Calculated properties

Q: What does r2SCAN give for SrSc2S4 (#62)?
A: The volume is 21.7 A^3/atom.
Measurements on it find a volume of 21.44 Å³/atom (diffraction).

Q: What does r2SCAN give for Ho3GaO6 (#36)?
A: The volume is 13.0 A^3/atom.
Experiment gives it a volume of 13.25 Å³/atom (diffraction).

Task: estimate the r2SCAN result for MgPdPt2O6 (#65).
Answer: volume 11.1 A^3/atom

Task: estimate the r2SCAN result for BaCuF6 (#166).
Answer: volume 13.7 A^3/atom

Task: estimate the r2SCAN result for ZnIn2GeN4 (#121).
Answer: volume 13.4 A^3/atom

Task: estimate the r2SCAN+U result for Sr2FeMoO6 (I4/m).
Answer: volume 12.4 A^3/atom
When Sr2FeMoO6 (I4/mmm) is measured, the volume is 12.28 Å³/atom (diffraction).

Q: What does r2SCAN give for calcium cyanate (#161)?
A: The volume is 11.0 A^3/atom.

Task: estimate the r2SCAN result for lithium hexafluororhodate(IV) (#136).
Answer: volume 10.7 A^3/atom
In the lab, it shows a volume of 10.83 Å³/atom (diffraction).

Q: What does r2SCAN give for europium fluorochloride (#129)?
A: The volume is 19.4 A^3/atom.

Task: estimate the r2SCAN result for Ag3ZrF7 (#8).
Answer: volume 14.5 A^3/atom

Q: What does r2SCAN give for pyrochlore Nd2Tc2O7?
A: The volume is 13.0 A^3/atom.

Q: What does r2SCAN+rVV10 give for CeSe2S (P21/m)?
A: The volume is 26.1 A^3/atom.

Q: What does r2SCAN+rVV10 give for germanium monosulfide (#11)?
A: The volume is 21.6 A^3/atom.
Experimentally, GeS (Pnma) has a volume of 20.48 Å³/atom (diffraction).

Task: estimate the r2SCAN+rVV10 result for Ba4SnTe5 (#79).
Answer: volume 41.5 A^3/atom

Task: estimate the r2SCAN result for quadruple perovskite NaCu3Ru4O12.
Answer: volume 10.1 A^3/atom
Experimentally, NaCu3Ru4O12 (Im-3) has a volume of 10.16 Å³/atom (diffraction).

Task: estimate the r2SCAN+U result for Ca2Fe7O11 (#12).
Answer: volume 10.7 A^3/atom

Q: What does r2SCAN+U give for NiIrF6 (#148)?
A: The volume is 12.1 A^3/atom.

Q: What does r2SCAN+rVV10 give for BaGdCuTe3 (#63)?
A: The volume is 31.2 A^3/atom.

Task: estimate the r2SCAN+rVV10 result for Pb2HgO2Cl2 (#12).
Answer: volume 21.5 A^3/atom

Q: What does r2SCAN give for strontium scandate (#63)?
A: The volume is 12.6 A^3/atom.

Task: estimate the r2SCAN result for SrSF (Cmce).
Answer: volume 20.1 A^3/atom

Q: What does r2SCAN+rVV10 give for K2PdP2 (#63)?
A: The volume is 25.7 A^3/atom.
In the lab, it shows a volume of 26.05 Å³/atom (diffraction).

Task: estimate the r2SCAN result for alpha-cupric nitrate.
Answer: volume 13.1 A^3/atom
In the lab, it shows a volume of 12.92 Å³/atom (diffraction).

Task: estimate the r2SCAN+U result for AlMoO4 (Cmmm).
Answer: volume 10.0 A^3/atom

Q: What does r2SCAN give for Li6AsS5I (#9)?
A: The volume is 20.6 A^3/atom.

Q: What does r2SCAN give for LaNb7O19 (#150)?
A: The volume is 12.6 A^3/atom.
In the lab, it shows a volume of 12.58 Å³/atom (diffraction).

Q: What does r2SCAN+rVV10 give for 4Hb-tantalum(IV) sulfide?
A: The volume is 19.3 A^3/atom.
When TaS2 (Fmm2) is measured, the volume is 35.06 Å³/atom (diffraction).

Q: What does r2SCAN give for Ac (Fm-3m)?
A: The volume is 46.2 A^3/atom.

Task: estimate the r2SCAN result for NdTa3O9 (#11).
Answer: volume 12.9 A^3/atom
Experiment gives NdTa3O9 (P21/m) a volume of 12.79 Å³/atom (diffraction).

Q: What does r2SCAN+U give for ferrous oxide (#12)?
A: The volume is 10.2 A^3/atom.
Measurements on FeO (R-3m) find a volume of 10.05 Å³/atom (10 K, diffraction).

Task: estimate the r2SCAN result for CaZn3(CO3)4 (#155).
Answer: volume 10.2 A^3/atom

Task: estimate the r2SCAN result for CaNbO3 (Pnma).
Answer: volume 12.2 A^3/atom